Simulation summary

HSE06 predicts that AgTe3I [Pmna, #53] has a calculated minimum direct energy gap of 1.55 eV.
PET-OMat, harmonic, on a structure that the potential relaxed and DFT didn't predicts that UV2O8 [Pban] has a wavenumber of the lowest-lying q = 0 optical phonon computed with an ML potential (negative for an unstable mode) of 33 cm⁻¹, an ω_max(Γ) (MLIP, no LO-TO splitting) of 923 cm⁻¹, a minimum phonon frequency over cell-doubling q-points with a machine-learned interatomic potential (negative values denote imaginary frequencies) of -35 cm⁻¹, a largest imaginary phonon frequency from a machine-learning potential (given as negative, 0 if none) of -35 cm⁻¹ and a highest phonon frequency from a machine-learned interatomic potential of 1010 cm⁻¹.
r2SCAN predicts that the potassium platinum sulfide KPt2S3 [R-3m, #166] has a cell volume per atom of 23.2 A^3/atom. Experiment gives it a volume of 22.63 Å³/atom (diffraction).
r2SCAN predicts that antiperovskite PdMn3N has an enthalpy of formation of -0.55 eV atom⁻¹.